First-principles data

[CHGNet 0.3.0 (machine-learned potential)] InGaO₃ [Cm]: volume per atom = 12.6 Å^3/atom [expt.: InGaO3 (P63/mmc): volume = 11.42 Å³/atom (diffraction)]
[MACE-MPA-0 (machine-learned potential)] V₆GaGe [Pm-3]: volume per atom = 13.4 Å^3/atom
[rigid-ion Morse (force field)] CoZnO₂ [P3m1], P3m1 ordering, 50% unlike pairs: volume per atom = 11.8 Å^3/atom
[GFN1-xTB (tight binding)] WTi₄C₅ [R-3m], uniaxially strained by +2.4% along [0001]: volume per atom = 9.6 Å^3/atom
[DFT (LDA)] matlockite-type BaFCl [P4/nmm]: volume per atom = 21.8 Å^3/atom [expt.: volume = 23.56 Å³/atom (diffraction)]
[PBE+D3(BJ)] β-tin nitride: volume per atom = 17.2 Å^3/atom
[PBE+D3(BJ)] wurtzite indium antimonide: volume per atom = 35.5 Å^3/atom [expt.: InSb (F-43m): volume = 34.12 Å³/atom (diffraction)]
[DFT-PBEsol] CdCoO₃ [P4/mmm], at 4 GPa: volume per atom = 10.0 Å^3/atom
[DFT-PBEsol] MgFeO2 [R-3m], -0.8% biaxial strain in the (0001) plane: volume per atom = 9.4 Å^3/atom
[SevenNet-l3i5 (machine-learned potential)] BaSrRu₂O₆ [P4/mmm]: volume per atom = 13.0 Å^3/atom
[PET-MAD-S 1.6 (machine-learned potential)] Hf₂TaNbN₄ [P3m1], P3m1 ordering, 10% unlike pairs: volume per atom = 11.0 Å^3/atom
[EAM (force field)] L12 NiAu₃, uniaxially strained by +3% along [110]: volume per atom = 15.7 Å^3/atom
[SevenNet-l3i5 (machine-learned potential)] MgCd₂S₃ [Imm2]: volume per atom = 25.1 Å^3/atom
[DFT-r2SCAN] ordered Hg₀.₅Zn₀.₅Te [P6₃mc]: volume per atom = 31.9 Å^3/atom
[PBE+D3(BJ)] ordered CdSe₀.₅Te₀.₅ [R3m], biaxially strained by +1% in the (0001) plane: volume per atom = 32.3 Å^3/atom
[DFT (LDA)] Co₃NiSi₈ [Pmmm]: volume per atom = 12.4 Å^3/atom
[DFT (LDA)] orthorhombic germanium selenide, biaxially strained by -1.6% in the (100) plane: volume per atom = 20.7 Å^3/atom [expt.: unstrained GeSe (Pnma): volume = 22.91 Å³/atom (diffraction)]
[Stillinger-Weber (force field)] CdHg₂S₃ [Cm], biaxially strained by -2% in the (100) plane: volume per atom = 24.4 Å^3/atom
[DFT-PBE] NaCl-type tin monosulfide: volume per atom = 25.5 Å^3/atom [expt.: volume = 24.39 Å³/atom (diffraction)]
[DFT-r2SCAN] strontium stannate (SrSnO₃) [Imma]: volume per atom = 13.3 Å^3/atom [expt.: SrSnO3 (Pnma): volume = 13.13 Å³/atom (diffraction)]
[DFT-PBE] CdZn₅O₆ [P3m1], at 16 GPa: volume per atom = 11.8 Å^3/atom
[DFT (LDA)] InGa₂As₂Sb [P3m1]: volume per atom = 25.8 Å^3/atom
[DFT-PBEsol] AuAg₂Sn [Pmm2], biaxially strained by -0.8% in the (010) plane: volume per atom = 18.7 Å^3/atom
[DFT-r2SCAN] Sr₂HfTaO₆ [I4/m]: volume per atom = 13.4 Å^3/atom
[EAM (force field)] aluminum (Al) [Im-3m]: volume per atom = 18.1 Å^3/atom [expt.: Al (Fm-3m): volume = 16.60 Å³/atom (diffraction)]
[optB86b-vdW] Ag₂In [P6₃/mmc]: volume per atom = 19.0 Å^3/atom
[DFT-r2SCAN] Hf2Zr3TaN6 [P3m1], -1.5% biaxial strain in the (0001) plane: volume per atom = 11.4 Å^3/atom
[optB88-vdW] ordered Hf₀.₅Ti₀.₅Cl₄ [P2], uniaxially strained by +3% along [001]: volume per atom = 26.0 Å^3/atom
[DFT-PBE] ScN [P63/mmc]: volume per atom = 13.6 Å^3/atom [expt.: ScN (Fm-3m): volume = 11.46 Å³/atom (diffraction)]
[DFT-r2SCAN] B2 CuZn: volume per atom = 12.5 Å^3/atom [expt.: volume = 12.77 Å³/atom (diffraction)]
[DFT (LDA)] Cs2CdS2O6 [R-3m], at 1.5 GPa: volume per atom = 15.9 Å^3/atom
[DFT-PBE] Fe6CoNi [P4/mmm]: volume per atom = 11.6 Å^3/atom